Calculated properties

compound & space group & case & functional & remark & result & experiment \\
\hline
α-FeSO$_4$ & Cmcm, orthorhombic & - & PBE & - & density 3.47 g/cm³; crystal binding energy relative to isolated atoms 4.61 eV per atom & density 3.65 g/cm³ (α, CrVO4 type, powder, X-ray density) \\
PdK$_2$F$_4$ & P4/mmm, tetragonal & - & evGW0 from r2SCAN & - & evGW0 direct band gap 5.97 eV & - \\
Ni$_3$Si$_2$P$_2$ & C2/m, monoclinic & - & PBE & - & enthalpy of formation -0.39 eV per atom & - \\
KHAs$_2$O$_6$ & C2, monoclinic & - & HSE06 & - & magnetic moment 0.00 μ_B/atom & - \\
Bi$_2$Pd$_3$ & P$\bar{6}$m2, hexagonal & - & r²SCAN & - & density 11.71 g/cm³; energy above the convex hull of competing phases 100 meV per atom; crystal binding energy relative to isolated atoms 3.55 eV per atom; total density of states (TDOS) at E$_F$ 0.57 per eV per atom & - \\
ThYN$_2$ & I4$_1$/amd, tetragonal & - & r²SCAN & - & bulk modulus K 175 GPa & - \\
MnNiYLaO$_6$ & P$\bar{1}$, triclinic & - & r²SCAN & - & calculated band-gap energy 1.74 eV & - \\
C$_3$H$_3$N$_3$Cl$_4$ & P1, triclinic & - & r2SCAN+D4 & - & magnetic moment 0.00 μ_B/atom & - \\
BaCN$_2$ & R$\bar{3}$m, rhombohedral & - & PBE & - & enthalpy of formation -0.80 eV per atom & BaCN2 (phase not stated): formation enthalpy -63.8 kcal/mol (298 K) \\
FePtC$_2$N$_2$ & R$\bar{3}$m, rhombohedral & - & r²SCAN & - & maximum magnetic moment on an individual atom 3.21 μB; μ$_{0M}$ 0.00 T; magnitude of the spin polarisation of the Fermi-level density of states 0.0 %; min(E$_{non}$-FM) − E$_{FM}$ -18 meV per magnetic atom & - \\
Mn$_2$SrO$_4$ & Ama2, orthorhombic & - & r²SCAN & - & maximum magnetic moment on an individual atom 3.15 μB; μ$_{0M}$ 0.00 T; min(E$_{non}$-FM) − E$_{FM}$ -45 meV per magnetic atom & - \\
InBiO$_3$ & R3c, rhombohedral & - & r2SCANh & - & average volume per atom 14.4 Å^3/atom & InBiO3 (Pna21): volume 13.99 Å³/atom (diffraction) \\
MgLi$_2$I$_4$ & I$\bar{4}$2m, tetragonal & - & r2SCAN+rVV10 & - & density 3.65 g/cm³; energy above the convex hull of competing phases 33 meV per atom; crystal binding energy relative to isolated atoms 2.83 eV per atom & - \\
alpha-quartz-type BeF$_2$ & - & (11$\bar{2}$1) face & r²SCAN & - & specific surface energy 0.89 J/m² & - \\
Ba2NbMoO6 & Fm-3m & - & r²SCAN & - & enthalpy of formation -2.93 eV per atom & - \\
Mn$_2$Cs$_3$O$_8$ & R$\bar{3}$m, rhombohedral & - & r²SCAN & - & enthalpy of formation -1.74 eV per atom & - \\
IrCuLa$_2$O$_6$ & P2$_1$/c, monoclinic & - & r²SCAN & - & maximum magnetic moment on an individual atom 0.58 μB; μ$_{0M}$ 0.19 T; magnitude of the spin polarisation of the Fermi-level density of states 100 %; min(E$_{non}$-FM) − E$_{FM}$ 7 meV per magnetic atom & IrCuLa2O6 (triclinic double perovskite, P-1): ordered moment 0.69 μB (for Cu, 1.6 K, neutron powder diffraction) \\
VCsBr$_4$ & P4/mbm, tetragonal & - & r2SCAN+U+rVV10 & - & density 4.17 g/cm³ & - \\
InCdRhLi$_2$ & R3m, rhombohedral & - & r2SCAN+rVV10 & - & average volume per atom 16.6 Å^3/atom & - \\
CuLiSe & F$\bar{4}$3m, cubic & - & HSE06 & - & calculated band-gap energy 1.77 eV & - \\
LuLiGe$_2$O$_6$ & P$\bar{3}$1c, trigonal & compare: mixture & PBEsol against the same mixture & - & PBEsol energy relative to the mixture of competing phases 48 meV per atom & - \\
FeLi$_2$O$_4$ & R$\bar{3}$, rhombohedral & - & r2SCAN+U & the magnetic order is undecided & maximum magnetic moment on an individual atom 1.43 μB; μ$_{0M}$ 0.27 T & - \\
LuNaSe$_2$ & R$\bar{3}$m, rhombohedral & - & r²SCAN & - & density 6.02 g/cm³; energy above the convex hull of competing phases -149 meV per atom & - \\
ZnHgMg$_2$Po$_4$ & I$\bar{4}$2m, tetragonal & - & r2SCAN+rVV10 & - & density 6.75 g/cm³; energy above the convex hull of competing phases 24 meV per atom; crystal binding energy relative to isolated atoms 2.40 eV per atom & - \\